PBE run on GaIn2P2As (Imm2) finished: volume = 25.5 Å³/atom
PBEsol run on Mo2VTaTi2 (Imm2), superlattice, 1/1 stacking finished: volume = 16.0 Å³/atom
PBEsol run on NiCoSi2Ge2 (P4/mmm), superlattice, 2/2 stacking finished: volume = 13.8 Å³/atom
MACE-MPA-0 (machine-learned potential) run on Co2SSe (P-6m2) finished: volume = 13.8 Å³/atom
PBEsol run on Ge-I finished: volume = 23.0 Å³/atom; vs experiment: volume 22.63 Å³/atom (298 K, diffraction)
MACE-MPA-0 (machine-learned potential) run on Ti2Ta3Hf3 (Pmmm), superlattice, 1/1 stacking (remark: doubtful: it relaxed to a cell whose proportions differ from the given one's by over 8%) finished: volume = 19.3 Å³/atom
PBEsol run on SnMg2GeO6 (Cm), superlattice, 1/1 stacking finished: volume = 11.8 Å³/atom
LDA run on NbTaK2O6 (Fm-3m), superlattice, 1/1 stacking finished: volume = 12.3 Å³/atom
MACE-MPA-0+D3(BJ) (machine-learned potential) run on AlIn3As2P2 (Pmm2), superlattice, 2/2 stacking finished: volume = 25.6 Å³/atom
PBEsol run on YMnCo (Imma) finished: volume = 15.2 Å³/atom
PBE+D3(BJ) run on SnHfCl8 (P2), superlattice, 1/1 stacking finished: volume = 27.4 Å³/atom
PBE run on TaCuS2 (P63mc) finished: volume = 16.5 Å³/atom
PBEsol run on Al2PBr (Pmn2_1) finished: volume = 26.7 Å³/atom
PET-MAD-S 1.6+D3(BJ) (machine-learned potential) run on GeSSe (P3m1) finished: volume = 21.1 Å³/atom
PBEsol run on BaSrHf2O6 (P4/mmm) finished: volume = 14.2 Å³/atom
PET-OMat-S (machine-learned potential) run on WTiTa2C2N2 (P3m1), superlattice, 1/1 stacking finished: volume = 10.9 Å³/atom